* Ge6SiO8 (P6_3mc): r2SCAN magnetization M 0.0 μB/atom
* hexagonal BaTiO3 (P63/mmc): HSE06 calculated Eg^dir 3.32 eV, calculated E_gap with SO coupling 3.32 eV [experiment: BaTiO3 (P4mm): band gap = 3.3 eV; BaTiO3 (tetragonal, P4mm): smallest direct gap = 3.05 eV (single crystal, 298 K, from k^2 extrapolation, optical absorption edge)]
* ordered Hg0.5Zn0.5Se0.5S0.5 (R3m): r2SCAN+rVV10 ΔHf -0.5 eV atom⁻¹
* TlCl (Cmcm): G0W0 from r2SCAN bandgap calculated with G0W0 4.08 eV [experiment: TlCl (cubic, Pm-3m): band gap = 3.2 eV]
* Bi6MoO12 (R-3): HSE06 calculated band-gap energy 2.6 eV
* Magnéli phase V3O5 (P2/c), (001) surface: r2SCAN WF 4.8 eV
* IrB2 (C2/m): r2SCAN magnetization M 0.0 μB/atom
* CuAlTe2 (I-42d): derived from HSE06, and from the study of doping limits (r2SCAN, against HSE06's band edges) energy span from the hole-doping limit to the electron-doping limit 1.23 eV
* γ-Ni2SiO4: HSE06 cell volume per atom 9 Å³/atom [experiment: volume = 9.30 Å³/atom (293 K, diffraction)]
* hcp Co (P6_3/mmc), (20-21) surface: r2SCAN surface formation energy 2.5 J m-2 [experiment: Co (β (HCP), P63/mmc): mean surface energy = 2.1 J/m²]
* Zr3Mn2Ga6 (Pmmn): r2SCAN magnetization M 0.0 μB/atom
* ordered VW0.5Mo0.5 (F-43m): r2SCAN ΔHf -0.1 eV atom⁻¹
* ordered In0.5Ga0.5AlO3 (Pna2_1), (112) surface: r2SCAN surface formation energy 1.4 J m-2
* Zr2AsTe2 (R-3m): r2SCAN+D4 bulk modulus B0 39 GPa
* Cu8Ga7NbO16 (P1): HSE06 calculated band-gap energy 1.9 eV
* Co5Si (Pmmn), (120) surface: r2SCAN surface formation energy 2.2 J m-2
* Zr2TcRu (Fm-3m): r2SCAN bulk modulus B0 190 GPa
* Pa2AuAl3 (P6_3/mmc): r2SCAN magnetization M 0.0 μB/atom
* monoclinic Ga2O3, F interstitial defect: the study of a defect (r2SCAN, against HSE06's band edges) E_form (mid-gap Fermi level, growth conditions favoring the defect) 2.88 eV, formation energy of the interstitial with the Fermi level at midgap, referenced to the pure element 0.20 eV
* CsBiF6 (R-3): an optimally tuned hybrid (PBE-based) tuned percentage of short-range HF exchange 36.7 %, ⟨r²⟩ − ⟨r⟩² of the Wannier function used for tuning 1.58 Å²
* ThZrC2 (R-3m): r2SCAN ρ 8.97 g/cm³, atomization energy per atom 7.29 eV atom⁻¹, density of states at the Fermi level 0.155 per eV per atom
* MgHfB4 (P6/mmm): r2SCAN bulk modulus B0 189 GPa
* MAX-phase Zr2InN, (0001) surface: r2SCAN surface formation energy 1.9 J m-2
* In2HfS3 (P21/m): r2SCAN+rVV10 ρ 5.76 g/cm³, energy relative to competing phases 30 meV atom⁻¹, atomization energy per atom 4.64 eV atom⁻¹